First-principles data

Task: estimate the PBEsol result for YTiF6 (Fm-3m) (+0.5% biaxial strain in the (110) plane).
Answer: volume 17.6 Å³ per atom

Task: estimate the PBEsol result for Cu4Ni3Ru (Cmm2, No. 35) (shear strain of +2.25% between the [010] and [100] directions).
Answer: density of states within about 0.2 eV of the Fermi level 1.216 states/eV per atom, spin polarisation near the Fermi level -28.29 %, largest spin moment on one atom 0.324 μB, energy relative to the unstrained cell 2.279 meV/atom and shear stress 2.862 GPa

Q: What does PBEsol give for β-WO3 (Pbcn, No. 60) (under 8 GPa pressure)?
A: The volume is 12.1 Å³ per atom.
In the lab, WO3 (P21/c) at ambient pressure shows a volume of 13.24 Å³/atom (diffraction).

Q: What does LDA give for α-Mg (ε_biax = +1% in the (0001) plane)?
A: The mean Fermi velocity is 10.39 10⁵ m/s.

Task: estimate the r2SCAN result for MnAu9Cu2 (P4/mmm) (at 10 GPa).
Answer: lattice constant a 3.996 Å, lattice constant c 11.69 Å, density 17.40 g/cm³, mean distance to the nearest neighbour 2.780 Å, shortest distance from Cu to its first shell of neighbours 2.764 Å and longest distance from Cu to its first shell of neighbours 2.826 Å

Task: estimate the r²SCAN+rVV10 result for TiW2 (P63/mmc).
Answer: density of states within about 0.4 eV of the Fermi level 0.526 states/eV per atom

Task: estimate the HSE06+D3(BJ) result for C24H28N2O4 (C2/c, No. 15) (remark: doubtful).
Answer: hole mass (harmonic mean over directions) 4.397 m_e

Task: estimate the PET-OMat-S (machine-learned potential) result for Hg2Pb3SSe4 (R3m, No. 160).
Answer: volume 27.3 Å³ per atom

Q: What does r²SCAN+D3(BJ) give for C12H16CdN2O8 (C2/m, No. 12) (under 3 GPa pressure)?
A: The lattice constant a is 13.61 Å, the lattice constant b is 6.319 Å, the lattice constant c is 8.437 Å, the density is 2.180 g/cm³, the mean distance to the nearest neighbour is 1.137 Å and the shortest distance from C to its first shell of neighbours is 1.078 Å.

Task: estimate the r²SCAN+rVV10+SOC result for Sn2HgLu (P4/nmm, No. 129) (remark: doubtful: it includes the strain energy of another functional's geometry).
Answer: formation energy -0.41 eV per atom

Q: What does TASK give for Rb2Ga2As2O (C2/m)?
A: The onset of strong absorption (10 per μm) is 2.976 eV, the reflectance at 589 nm is 18.65 %, the refractive index at 589 nm is 2.520, the extinction coefficient at 589 nm is 0.032, the refractive index at 193 nm is 2.029 and the extinction coefficient at 193 nm is 1.704.

Q: What does HSE06+D3(BJ) give for C6H4ClNO2 (P1, No. 1) (under 6 GPa pressure)?
A: The lowest optical phonon at the zone centre (negative if imaginary) is 97.33 cm⁻¹.

Task: estimate the MACE-MPA-0 (machine-learned potential) result for V3ZrN4 (Cmmm, No. 65).
Answer: shear modulus (Hill average) 90.47 GPa, Young's modulus (Hill average) 241.2 GPa, Poisson's ratio (Hill average) 0.333, longitudinal speed of sound in a polycrystal 7.434 km/s, transverse speed of sound in a polycrystal 3.717 km/s and elastic Debye temperature 585.9 K

Q: What does PBEsol give for ordered Cd0.75Mg0.25S0.5Te0.5 (Pm, No. 6)?
A: The calculated band gap is 0.24 eV.

Q: What does PBEsol give for Fe2Lu2O3Se2 (I4/mmm, No. 139)?
A: The volume is 14.6 Å³ per atom.

Task: estimate the HSE06 result for MoTiW2S8 (P3m1, No. 156) (ε_biax = -1.6% in the (0001) plane).
Answer: calculated band gap 0.00 eV

Q: What does PBEsol give for SbGaS2Se (Cm)?
A: The lowest optical phonon at the zone centre (negative if imaginary) is 47.21 cm⁻¹.

Q: What does PBEsol give for WVTi3N5 (R3m, No. 160)?
A: The density of states within about 0.2 eV of the Fermi level is 0.493 states/eV per atom.

Q: What does rMS-RPBEl give for Li (I4/mmm)?
A: The volume is 20.9 Å³ per atom.
In the lab, Li (Im-3m) shows a volume of 21.61 Å³/atom (293 K, diffraction).

Task: estimate the PET-MAD-S 1.6 (machine-learned potential) result for ordered Sc1.5In0.5BN3 (Amm2, No. 38).
Answer: volume 10.9 Å³ per atom

Task: estimate the vdW-DF2 result for Sc2SrS3O (Cmc2_1, No. 36) (ε_biax = +0.75% in the (001) plane).
Answer: energy relative to the unstrained cell 0.724 meV/atom and mean in-plane stress, positive in tension 0.824 GPa

Q: What does AM05 give for VRuCoNi (Pmmm) (on the lattice of VRuCoPt)?
A: The net magnetic moment is 0.29 μB per atom.

Q: What does r2SCAN give for CoTi3Hf3SeS (P-6, No. 174)?
A: The density of states within about 0.2 eV of the Fermi level is 0.546 states/eV per atom.

Q: What does r2SCAN give for Re5Sc (C2/m, No. 12)?
A: The volume is 15.3 Å³ per atom.

Task: estimate the EAM (force field) result for Cu5PtCo (R3m, No. 160).
Answer: lowest optical phonon at the zone centre (negative if imaginary) 36.86 cm⁻¹

Q: What does r2SCAN give for Ga2S2Te (I41md) (-1% biaxial strain in the (110) plane)?
A: The volume is 25.6 Å³ per atom.

Q: What does HSE06+D3(BJ) give for ordered Hf0.75Ti0.25SSe (P-3m1, No. 164)?
A: The calculated band gap is 0.50 eV.

Task: estimate the rev-vdW-DF2 result for B2NSb (R3m, No. 160).
Answer: density of states within about 0.2 eV of the Fermi level 0.146 states/eV per atom

Q: What does PBEsol give for BiLu2O2 (I4/mmm, No. 139)?
A: The volume is 18.6 Å³ per atom.

Task: estimate the WC result for B2SbAs (Cm) (+3% uniaxial strain along [100]).
Answer: volume 16.3 Å³ per atom

Task: estimate the PET-OMat-S (machine-learned potential) result for CdSe (P4_2/mnm, No. 136).
Answer: volume 31.5 Å³ per atom
In the lab, CdSe (P63mc) shows a volume of 28.05 Å³/atom (diffraction).

Task: estimate the GW (G0W0 from r²SCAN) result for ZrSn3SSe7 (Cm, No. 8).
Answer: calculated band gap 0.65 eV